First-principles data

formula; space group; system; functional; remark; result; experiment
bcc iron; -; (110) surface, thickness t = 16.0 Å; PBEsol; -; total magnetic moment per atom 2.3 μB per atom; -
Mg2SnS3; Immm; -; SevenNet-l3i5 (machine-learned potential); without LO-TO splitting; highest phonon wavenumber at q = 0 (without LO–TO splitting) 252 cm⁻¹; -
Ba2CuHgS4; P4/mmm, No. 123; Hg(S)^{×} defect (5-fold site), 32-atom simulation cell, with respect to the elemental phases; PBEsol; -; defect formation energy 1.8 eV; -
Mo6RhNi; Pm-3; -; PBE; -; "unit cell dimension a 4.933 Å; crystal density 10.20 g/cm3; average distance from each atom to its closest neighbor 2.522 Å; average distance from Rh to its 12 nearest neighbors 2.763 Å"; -
dhcp copper; -; (0001) surface, thickness t = 10.4 Å; PBE; doubtful; electronic DOS in a window of about ±0.2 eV centered on the Fermi energy 0.331 states/eV per atom; -
ordered Cd0.5Zn0.5Te; P-4m2, No. 115; -; PBE+D3; -; calculated band gap 0.7 eV; -
cubic K2SiF6; Fm-3m; -; PBEsol; -; unit cell dimension a 8.089 Å; a = 8.142 Å (diffraction)
O3-type sodium chromium disulfide; R-3m, No. 166; (11-20) surface, thickness t = 5.3 Å; HSEsol; doubtful: the cells may be in different spin or electronic states, so their differences needn't come from the stated change; highest spin moment of any atom 2.932 μ_B; -
ordered Sn0.25Si0.75O2; C2, No. 5; -; r²SCAN; -; electron effective mass m* 0.72 m₀; -
Na3As-type sodium antimonide; -; (0001) surface, thickness t = 14.2 Å; HSE06; -; calculated minimum direct band gap 1.116 eV; Na3Sb (hexagonal, Na3As type, P63/mmc): band gap = 1.1 eV (n-type)
cuprite copper(I) oxide; -; (111) surface, thickness t = 4.9 Å; PBE; doubtful: it includes the strain energy of another functional's geometry; surface energy per unit area 0.7 J m-2; -
Hf2Se6Zr; C2/m, No. 12; -; GLLB-SC; -; calculated minimum direct band gap 1.028 eV; -
zinc-blende Si0.5Ge0.5; -; (110) surface, film thickness: 11.9 Å, termination: H; WC; doubtful: it includes the strain energy of another functional's geometry; excess energy per unit surface area vs. the bulk and free H2 molecules 0.251 J m-2; -
ordered Hf0.5Ti0.5S0.5Se1.5; P3m1, No. 156; Ti(i)^{×} defect, 24-atom simulation cell, with respect to the elemental phases; r²SCAN+rVV10; doubtful: it includes the strain energy of another functional's geometry; defect formation energy -1.6 eV; -
ordered Hf0.25Zr0.75O2; I-42m, No. 121; Vac(O)^{×} defect (next to 1 Hf and 1 Zr), 24-atom simulation cell, with respect to the elemental phases; PBE; doubtful: the reference from which the result counts may be unsound; defect formation energy 5.9 eV; -
GeNV3; Cmcm, No. 63; -; r²SCAN; -; electronic DOS in a window of about ±0.4 eV centered on the Fermi energy 0.727 states/eV per atom; -
ordered ThAs0.25P0.75; Im-3m, No. 229; Si(As) defect, site fraction 1/4; PBEsol; -; ΔE_sub 1.6 eV; -
GeReTi; P31m, No. 157; -; PBE; -; electronic DOS in a window of about ±0.4 eV centered on the Fermi energy 0.307 states/eV per atom; -
HfMnO3; R3c, No. 161; -; vdW-DF-cx; -; highest spin moment of any atom 4.390 μ_B; -
ordered Ge0.25Si0.75; C2/m, No. 12; (100) surface, film thickness: 12.7 Å, termination: H; PBE; -; E_vac − E_CBM 3.7 eV; -
AsB2Sb; P3m1, No. 156; (11-20) surface, thickness t = 3.6 Å; HSEsol; -; calculated minimum direct band gap 1.831 eV; -
Bi2CaMg2; -; (11-20) film, thickness ≈ 10 Å; LDA; -; E_vac − E_CBM 3.8 eV; -
GeN2OSi; Cc, No. 9; -; PBEsol; -; formation enthalpy -1.1 eV/atom; -
stannite copper zinc germanium selenide; I-42m, No. 121; -; r²SCAN; -; "unit cell dimension a 5.580 Å; c lattice constant 11.20 Å"; a = 5.622, c = 11.06 Å (stannite, 300 K)